DFT results

## Al3NPAs [P3m1]
PBEsol results
formation energy: -0.5 eV per atom

## RbKMnF4 [I4mm]
PBEsol results
formation energy: -2.5 eV per atom

## L12 Cu$_3$Au, +0.8% isotropic strain within the (001) plane
BLYP results
volume: 14 Å³ per atom
measured: unstrained Cu3Au (Pm-3m): volume 13.08 Å³/atom (diffraction)

## theta-tantalum(III) nitride
PET-OMAD-S (machine-learned potential) results
formation energy: -1.4 eV per atom
measured: TaN (phase not stated): formation enthalpy -58.2 kcal/mol (298 K)

## tetragonal Fe$_2$YLaO$_6$ [No. 123]
TPSS results
net magnetic moment: 0.6 μB per atom

## MoWSe$_4$, freestanding sheet
HSE06@PBE results
calculated smallest direct gap: 2.051 eV

## cubic calcium boride [No. 221]
CHGNet 0.3.0 (machine-learned potential) results
lowest optical phonon at the zone centre (negative if imaginary): 91.91 cm⁻¹

## tetragonal OsFeSr$_2$O$_6$ [No. 123]
LDA results
density of states within about 0.2 eV of the Fermi level: 0.484 states/eV per atom
spin polarisation near the Fermi level: 20.80 %
largest spin moment on one atom: 3.222 μB

## In8TeSSe6 [R3m], -1% biaxial strain in the (0001) plane
PBE+D3(BJ) results
strain normal to the (0001) plane: 0.746 %

## cubic PtNi$_3$ [No. 221], at the lattice parameters of Ni$_3$Fe
LDA results
remark: doubtful
net magnetic moment: 0.4 μB per atom
measured: unstrained PtNi3 (Cu3Au type (L1_2), ordered, Pm-3m): saturation moment per atom 0.38 μB (annealed, ordered; extrapolated to 0 K)

## monoclinic Mn$_4$Se$_3$Te [No. 8], at the lattice parameters of Zn$_4$Se$_3$Te
PBEsol results
mean distance to the nearest neighbour: 2.466 Å
mean distance from the Mn site to its 4 nearest neighbours: 2.495 Å

## Ta3Se2S4, sheet, on the lattice of Mo3Se2S4
PBE results
mean distance to the nearest neighbour: 2.472 Å
height between the outermost atoms: 3.596 Å
mean distance from the Ta site to its 6 nearest neighbours: 2.491 Å

## monoclinic Pt$_2$Co$_2$GeSi$_3$ [No. 6]
PBEsol results
density: 10.33 g/cm³
mean distance to the nearest neighbour: 2.321 Å
lattice constant a: 5.306 Å
lattice constant b: 3.400 Å
lattice constant c: 5.926 Å
β of the conventional cell: 90.14 °

## hexagonal germanium(II) sulfide [No. 194]
revPBE results
remark: doubtful: it includes the strain energy of another functional's geometry
energy relative to the Cmcm structure: 76.95 meV/atom

## MoSe2, sheet, on the lattice of NbSe2
rev-vdW-DF2 results
calculated smallest direct gap: 1.093 eV

## Cs2Zn3ZrF12 [R-3m], +3.6% biaxial strain in the (0001) plane, other dimensions held
r²SCAN results
remark: doubtful
shortest distance from Zn to its first shell of neighbours: 2.023 Å
longest distance from Zn to its first shell of neighbours: 2.165 Å

## cubic In$_3$Lu [No. 221], -3.6% isotropic strain within the (001) plane
r²SCAN results
remark: doubtful
mean Fermi velocity: 6.986 10⁵ m/s

## monoclinic SbGaSe$_2$Te [No. 8], +2% biaxial strain parallel to (100), zero out-of-plane strain
PBE+D3(BJ) results
energy relative to the unstrained cell: 6.222 meV/atom
mean in-plane stress, positive in tension: 2.062 GPa

## HfZrO4 [P-4m2], +1.6% uniaxial strain along [110]
PBEsol results
lowest optical phonon at the zone centre (negative if imaginary): 77.59 cm⁻¹
mean electronic relative permittivity: 5.374
long-wavelength refractive index (mean over directions): 2.318

## monoclinic Zn$_3$CdSTe$_3$ [No. 6], +2% isotropic strain within the (001) plane
PBE results
longest distance from Te to its first shell of neighbours: 2.879 Å
strain normal to the (001) plane: -1.775 %

## Ni7Si4 [P-6m2]
LDA results
density of states within about 0.4 eV of the Fermi level: 0.464 states/eV per atom

## orthorhombic aluminium antimonide [No. 71]
PBEsol results
volume: 22 Å³ per atom
measured: AlSb (F-43m): volume 28.86 Å³/atom (diffraction)

## monoclinic Sn$_3$Sb$_2$Te$_6$ [No. 12]
PET-OMAD-S (machine-learned potential) results
lowest optical phonon at the zone centre (negative if imaginary): -65.74 cm⁻¹

## monoclinic B$_6$P$_5$N [No. 8], [100], [010] shear strain component = +3%
PET-OMAD-S+D3(BJ) (machine-learned potential) results
energy relative to the unstrained cell: 4.859 meV/atom
shear stress: 5.030 GPa

## Zn2VAsO7 [C2/m], C2/m order with 0% unlike pairs
PBEsol results
energy relative to the Cm order: 11.28 meV/atom

## rhombohedral bromide of Millon's base [No. 160], at 8 GPa
PBE+D3(BJ) results
lattice constant a: 3.746 Å
lattice constant c: 20.89 Å
density: 9.717 g/cm³
mean distance to the nearest neighbour: 2.291 Å
shortest distance from Br to its first shell of neighbours: 2.777 Å
longest distance from Br to its first shell of neighbours: 2.777 Å

## Y3Sc3FeSb2 [Amm2], +2% uniaxial strain along [010], other dimensions held
BLYP results
calculated band gap: 0.0 eV

## Ga4PAs3 [Amm2], on the lattice of Al4PAs3
SevenNet-0 (machine-learned potential) results
bulk modulus: 66 GPa

## BaReH9 [P63/mmc]
PBE results
formation energy: -0.3 eV per atom

## tetragonal FeSr$_2$O$_3$F [No. 129], FM spin arrangement
r²SCAN results
largest spin moment on one atom: 3.896 μB

## Ge3Si3N8 [C2], +2.4% uniaxial strain along [001], other dimensions held
MACE-MPA-0 (machine-learned potential) results
energy relative to the unstrained cell: 5.753 meV/atom
uniaxial stress, positive in tension: 7.052 GPa

## trigonal In$_2$Zn$_3$S$_6$ [No. 156], [1-100] axis strained uniaxially by +1.5%
PET-OMat-S+D3(BJ) (machine-learned potential) results
energy relative to the unstrained cell: 1.119 meV/atom
uniaxial stress, positive in tension: 1.108 GPa